Simulation summary

Au₄InGa₂ intermetallic in #166, (101̄1) face, 3.6 Å thin film
functional: r2SCAN
specific surface energy: 0.6 J m⁻²

Hf₂FeNi₆ intermetallic in #12
functional: OFR2
remark: doubtful: it includes the strain energy of another functional's geometry
E_form: -0.4 eV atom⁻¹

Au₄GaSnSb₂ (gold gallium tin antimonide) in #139, neutral antimony vacancy defect (Vac_Sb), pure-element reservoirs, 32-atom supercell
functional: SevenNet-0 (machine-learned potential)
E_form: -0.5 eV

delafossite copper indium oxide, Er replacing In, substituted fraction x = 1/7
functional: r2SCAN+SOC
net spin magnetic moment per cell: 2.95 μ_B
largest atomic spin magnetic moment: 2.839 μ_B
largest absolute orbital contribution to an atom's magnetic moment: 0.937 μ_B

Sr₃SiO in #74
functional: vdW-DF
V/N: 27 Å^3/atom
lab value: Sr3SiO (Pnma): volume = 25.54 Å³/atom (diffraction)

fergusonite lanthanum niobate in #15
functional: PBEsol
theoretical widest gap in the density of states around EF: 3.625 eV
theoretical energy gap between occupied and unoccupied states: 3.625 eV
lab value: band gap = 4.35 eV (monoclinic fergusonite, powder, UV-vis diffuse reflectance)

W₃MoS₃Te₅ in #1, chlorine replacing sulfur (Cl_S) (site 3 of 3), substitution level 1/6
functional: r2SCAN+rVV10
cell length a: 3.390 angstrom
cell parameter along the b axis: 5.876 angstrom
unit cell dimension c: 14.20 angstrom
mean dopant–neighbour distance over the 3 closest atoms: 2.558 angstrom
relative change in volume per atom: 0.432 %

Zr₆In₂N (zirconium indium nitride) in #225, (1 1 1) face, 5.1 Å thin film
functional: optPBE-vdW
remark: doubtful
DOS within ~0.2 eV of EF: 1.441 states/eV per atom

ZrIr₂In intermetallic in #139, (1 0 0) face, 8.6 Å thin film
functional: LDA
WF: 4.4 eV

hP16-WB3 in P63/mmc, neutral W interstitial, 48-atom cell, B-rich
functional: r2SCAN+SOC
remark: doubtful: it includes the strain energy of another functional's geometry
E_form: 2.8 eV

silicon monotelluride (SiTe) in #5, 2D sheet, 2-layer
functional: vdW-DF-cx
conduction band minimum below the vacuum level: 3.8 eV

Ta₄Ga₂N (tantalum gallium nitride) in #55, neutral gallium vacancy defect (Vac_Ga), 28-atom simulation cell
functional: r2SCAN
DOS within ~0.4 eV of EF: 0.442 states/eV per atom

sigma-Ni2P2O7 in P21/c
functional: PBEsol+DMFT
remark: not the ground state
largest paramagnetic-state d-shell local moment at long times: 1.900 μ_B
largest instantaneous d-shell magnetic moment: 1.926 μ_B

Ga₃PAsSb in #31, tin replacing gallium (Sn_Ga) (next to 1 As, 2 P and 1 Sb), substitution level 1/12
functional: r2SCAN
cell length a: 4.103 angstrom
cell parameter along the b axis: 12.44 angstrom
unit cell dimension c: 5.767 angstrom
mean dopant–neighbour distance over the 4 closest atoms: 2.660 angstrom
relative change in volume per atom: 3.429 %

Ti₂Si₃C₅ in #44, nitrogen replacing carbon (N_C) (next to 4 Si), substitution level 1/25
functional: vdW-DF3-opt1
energy of substitution: -1.8 eV

MnNi₃Ga intermetallic, slab cut parallel to the (110) plane, with a thickness of about 8 Å, orientation given in the ordered crystal's own axes
functional: LDA
magnetic moment per atom: 0.7 μB/atom